Calculated properties

Calculations on W2Mo2Se3Te5 [Cm] (pressure: 2 GPa) with B3PW91 yield a calculated bandgap of 1.53 eV. Calculations on Cd2HgMg2S4Se [C2] (C2 order with 61% unlike pairs) with r²SCAN yield a volume per atom of 20.1 A^3/atom. With HSE03, we obtain for Rb2ZnGeSe4 [P42/mcm] a calculated bandgap of 0.87 eV. Calculations on C4H9N7 [P2_1/m] with rVV10 yield a cell parameter a of 7.045 Å, a b lattice parameter of 6.664 Å, a unit-cell parameter c of 7.621 Å, a density of 1.449 g/cc, an avg. NN distance rNN of 1.143 Å and a β (conventional cell) of 96.38 degrees. Experiment gives C4H9N7 (P21/m) a = 7.004, b = 7.018, c = 7.719 Å (single crystal, 273.15 K, single-crystal X-ray diffraction, on the paper's own axes). With rev-vdW-DF2, we obtain for WMo3S4Te4 [P-6m2] a calculated bandgap of 0.00 eV. Calculations on LiBaYICl5 [P1] (at the lattice parameters of LiBaBiICl5) with DD-r2SCANH yield a calculated bandgap of 6.73 eV. Calculations on CaSb [P63/mmc] with r²SCAN (remark: doubtful: the k-mesh, or the interpolation on it, may be too coarse) yield a unit-cell parameter c of 6.565 Å, a density of 4.119 g/cc, an avg. NN distance rNN of 3.216 Å, a shortest Ca–neighbor distance in the first coordination shell of 3.216 Å and a first-shell Ca bond distance (max.) of 3.216 Å. Calculations on Fr3CuAg2As2 [C2/m] with r²SCAN yield an electron effective mass of 0.32 mₑ. With PBEsol+SOC, we obtain for Co2CuIn2 [I4/mmm] (-2.4% uniaxial strain parallel to [100]) an electronic DOS in a window of about ±0.2 eV centered on the Fermi energy of 0.850 states/eV per atom, a largest local spin magnetic moment μ_spin of 1.479 Bohr magnetons and a magnitude of the largest atomic orbital magnetic moment of 0.073 Bohr magnetons. Calculations on CsNaOsO4 [I-4] (uniaxial [001] strain of +2%, laterally clamped) with r²SCAN yield an electron effective mass of 4.94 mₑ. Calculations on Ru3Co2 [I4/mmm] with GGA-PBEsol yield a cell parameter a of 2.615 Å, a unit-cell parameter c of 17.79 Å, a density of 11.49 g/cc, an avg. NN distance rNN of 2.514 Å, a shortest Co–neighbor distance in the first coordination shell of 2.435 Å and a first-shell Co bond distance (max.) of 2.615 Å. With rev-vdW-DF2, we obtain for Nb5Te2 [I4/mmm] (ε_biax = +2% in the (001) plane) (remark: doubtful) a strain energy per atom of 11.18 meV/atom. Calculations on SrSnS3 [Pm-3m] with r²SCAN yield a bulk modulus of 63 GPa. Calculations on Al4NP2Sb [P3m1] (at the lattice parameters of Ga4NP2Sb) with r²SCAN yield an avg. NN distance rNN of 2.239 Å and an avg. 1NN shell distance (Al site) of 2.331 Å. Calculations on Sc2MnGa [P4/mmm] with MS-B86bl yield an E_f of -0.34 eV/atom. With HSE, we obtain for LaPtSn [F-43m] a calculated bandgap of 0.00 eV. Calculations on spinel CdGa2O4 (pressure: 4 GPa) with WC yield a Voigt-Reuss-Hill Poisson ratio ν_VRH of 0.374, an isotropic aggregate VP of 6.201 km/s, a polycrystalline transverse sound velocity of 2.783 km/s and an elastic-constant Debye temperature TD of 415.5 K. With GGA-PBEsol, we obtain for V [Im-3m] (ε_biax = +1% in the (111) plane) a volume per atom of 13.0 A^3/atom. In the lab, unstrained V (Im-3m) shows a volume of 13.78 Å³/atom (diffraction). With GGA-PBEsol, we obtain for Li2NbVS4 [P-6m2] a bulk modulus of 88 GPa. With GGA-PBEsol, we obtain for Lu8O8H7F [R3m] (pressure: 20 GPa) an electron effective mass of 0.81 mₑ. With GGA-PBEsol, we obtain for HfAuSiAs [P4/nmm] an E_f of -0.46 eV/atom. With GGA-PBEsol, we obtain for Ti2RuNiAs2 [I-42d] a calculated bandgap of 0.41 eV. With HSE, we obtain for MnCoPd2Cu8 [I4mm] (at the lattice parameters of MnCoPd2Ni8) a magnetization M of 0.56 μB/atom. Calculations on Ni3Sb2 [Ibam] with HSEsol yield an electronic DOS in a window of about ±0.2 eV centered on the Fermi energy of 0.362 states/eV per atom.